formula	space group	case	theory	remark	formation energy per atom [eV atom⁻¹]	experiment
Au2AgZn	R-3m	-	DFT (r2SCAN)	-	-0.1	-
HfZrSeSTe2	C2/m	-	rev-vdW-DF2	-	-1.2	-
Ba4ZnCuH12	Cmmm	-	revTPSS	doubtful: it includes the strain energy of another functional's geometry	-0.4	-
MgScNiCu	F-43m	-	r²SCAN+rVV10	-	-0.2	-
TaW3Se6Te2	Pmm2	-	r²SCAN+D3(BJ)	-	-0.5	-
Ti2Co3NiSiGe3	P1	-	r²SCAN+rVV10	-	-0.3	-
CaIrIn2	Cmcm	-	DFT (r2SCAN)	-	-0.6	-
Cs4Re6Se13	C2/c	-	AM05	doubtful: it includes the strain energy of another functional's geometry	-0.7	-
Cu2TiTe3	P21/m	2D sheet, 1-layer-thick film	r²SCAN+SOC	doubtful: it includes the strain energy of another functional's geometry	-0.5	-
SrBiO3	R-3	-	r²SCAN+D3(BJ)-ATM	-	-2.0	-
Cd2Hg2SSe3	Amm2	-	PBEsol+D3(BJ)	doubtful: it includes the strain energy of another functional's geometry	-0.3	-
Ag8AlGa5	Pm	-	PET-MAD-S 1.6 (machine-learned potential)	-	0.0	-
VB3	C2/m	-	PET-OMat-S (machine-learned potential)	-	-0.5	-
RbLiPbCl6	P312	-	DFT (r2SCAN)	-	-1.4	-
TiW2Mn	F-43m	-	rMS-RPBEl	doubtful: it includes the strain energy of another functional's geometry	-0.1	-
InSn3Se4	P4/mmm	-	DFT (r2SCAN)	-	-0.4	-
Sc2SbTe	P63/mmc	-	hybrid DFT (HSE06)	doubtful: it includes the strain energy of another functional's geometry	-1.3	-
W5Ir4Ni	P4/mmm	-	r²SCAN+rVV10	-	-0.2	-
Co8Li3ZnGe4	I4/mmm	-	DFT (PBEsol)	-	-0.1	-
Zr2CrWTa4C8	P-1	-	MACE-MPA-0 (machine-learned potential)	-	-0.5	-
MgCd3S2Se2	R3m	-	hybrid DFT (HSE06)	-	-0.9	-
Zr3TiTa2Ge4	Amm2	-	AM05	doubtful: it includes the strain energy of another functional's geometry	-0.7	-
Ti2Ni2CuAl5	P4/mbm	-	hybrid DFT (HSE06)	doubtful: it includes the strain energy of another functional's geometry	-0.5	-
V2Pd3Au3	Fmmm	-	DFT (r2SCAN)	-	-0.2	-
ScCoBN	P4/nmm	-	DFT (LDA)	doubtful: it includes the strain energy of another functional's geometry	-1.3	-
NbMoS3Se	Pm	-	DFT (LDA)	doubtful: it includes the strain energy of another functional's geometry	-1.0	-
ScPdNi4	F-43m	-	hybrid DFT (HSE06)	doubtful: it includes the strain energy of another functional's geometry	-0.3	-
Cr2Rh3Zn	P4/mmm	-	hybrid DFT (HSE06)	doubtful: it includes the strain energy of another functional's geometry	-0.2	-
LiC2HO2	P-1	-	r²SCAN+rVV10	doubtful: it includes the strain energy of another functional's geometry	-1.2	-
InAl4P2As3	Cm	-	DFT (LDA)	doubtful: it includes the strain energy of another functional's geometry	-0.5	-
La2AuSb4	P-4m2	-	DFT (r2SCAN)	-	-1.0	-
β′-TiCu4	-	-	DFT (PBEsol)	-	-0.1	TiCu4 (Pnma): formation enthalpy -27.65 kJ/mol (calorimetry)